{"compound": "rhombohedral Mg2TeBr2", "space_group": "R-3m", "method": "vdW-DF-cx", "exfoliation energy per unit area [meV Å⁻²]": 13.7}
{"compound": "hexagonal HgO", "space_group": "P3121", "method": "r2SCAN+rVV10", "shear modulus [GPa]": 17, "modulus of elasticity in tension [GPa]": 44}
{"compound": "hexagonal lithium manganese nitride LiMn2N2", "space_group": "P6_3/mmc", "method": "DFT-r2SCAN", "density [g/cc]": 4.63, "cohesive energy [eV per atom]": 3.89, "N(EF) [per eV per atom]": 0.365}
{"compound": "Hf3GaC", "space_group": "Pm-3m", "method": "DFT-PBE", "E_f [eV per atom]": -0.47}
{"compound": "hexagonal Eu-Hg compound EuHg3", "space_group": "P6_3/mmc", "method": "DFT-r2SCAN", "average volume per atom [Å^3/atom]": 25.9}
{"compound": "trigonal cesium magnesium mercury fluoride Cs2MgHgF6", "space_group": "P-3m1", "method": "r2SCAN+rVV10", "E_f [eV per atom]": -2.85}
{"compound": "orthorhombic vanadium osmium phosphide VOsP", "space_group": "Pnma", "method": "DFT-r2SCAN", "bulk elastic modulus [GPa]": 234}
{"compound": "orthorhombic La-Mn-Al compound LaMnAl", "space_group": "Amm2", "method": "DFT-r2SCAN", "density [g/cc]": 5.05, "formation energy ΔEcp relative to the most competing phases [meV/atom]": 86, "cohesive energy [eV per atom]": 3.81, "N(EF) [per eV per atom]": 0.46}
{"compound": "hexagonal Sc-Pd-In compound ScPdIn", "space_group": "P-62m", "method": "DFT-r2SCAN", "average volume per atom [Å^3/atom]": 19.3}
{"compound": "rhombohedral palladium chromium fluoride PdCrF6", "space_group": "R-3", "method": "r2SCAN+U", "magnetic moment [Bohr magnetons per atom]": 0.00}
{"compound": "tetragonal Mo-Ru-Sn compound MoRuSn4", "space_group": "P4/nbm", "method": "DFT-r2SCAN", "E_f [eV per atom]": 0.06}
{"compound": "HfGeO4", "space_group": "I41/a", "method": "DFT-r2SCAN", "density [g/cc]": 8.44, "formation energy ΔEcp relative to the most competing phases [meV/atom]": -20, "cohesive energy [eV per atom]": 6.43}
{"compound": "hexagonal K-Co-In compound KCo2In9", "space_group": "P6/mmm", "method": "DFT-r2SCAN", "average volume per atom [Å^3/atom]": 23.4, "expt.": "volume 23.63 Å³/atom (293 K, diffraction)"}
{"compound": "monoclinic lutetium silver copper sulfide LuAgCu4S4", "space_group": "P2/c", "method": "DFT-HSE06", "average volume per atom [Å^3/atom]": 17.6}
{"compound": "tetragonal promethium iridium phosphide PmIr2P2", "space_group": "P4/nmm", "method": "DFT-r2SCAN", "remark": "4f moments left out", "magnetic moment [Bohr magnetons per atom]": 0.00}
{"compound": "Mn3GeN", "space_group": "Cmcm", "method": "DFT-PBE", "magnetic moment [Bohr magnetons per atom]": 0.00, "expt.": "Mn3GeN (T4 tetragonal, I4/mcm): saturation moment per atom 0.158 μB (approximate, extrapolated to 0 K and infinite field)"}
{"compound": "Rb3Bi2Br9", "space_group": "P-3m1", "method": "r2SCAN+rVV10", "average volume per atom [Å^3/atom]": 36.9}
{"compound": "tetragonal cesium indium oxide CsInO2", "space_group": "P4/nmm", "method": "r2SCAN+rVV10", "E_f [eV per atom]": -1.69}
{"compound": "AgCr2Se3Br", "space_group": "R-3m", "method": "DFT-PBE", "average volume per atom [Å^3/atom]": 22.9}
{"compound": "trigonal Sc3SBr7", "space_group": "P3m1", "method": "G₀W₀@r2SCAN, before the exciton", "calculated G0W0 band gap without excitonic effects [eV]": 4.76}
{"compound": "orthorhombic TlI", "method": "DFT-HSE06", "calculated band gap Eg [eV]": 2.62, "expt.": "band gap 2.79 eV"}
{"compound": "monoclinic Mn2O5S", "space_group": "C2/m", "method": "r2SCAN+U", "maximum atomic magnetic moment μ_max [μB]": 4.07, "magnetization [T]": 0.00, "energetic preference for ferromagnetism over the lowest-lying alternative ordering [meV per magnetic atom]": -45}
{"compound": "InAl4P5", "space_group": "R3m", "system": "gap: HSE06, wavelength: 589, thickness: 500", "method": "r2SCAN with independent particles and HSE06's gap, at 589 nm", "index of refraction n for 589 nm light": 2.96, "birefringence Δn at 589 nm": 0.035}
{"compound": "monoclinic P4O3S6", "space_group": "P2_1/m", "method": "r2SCAN+D4", "E_f [eV per atom]": -0.83}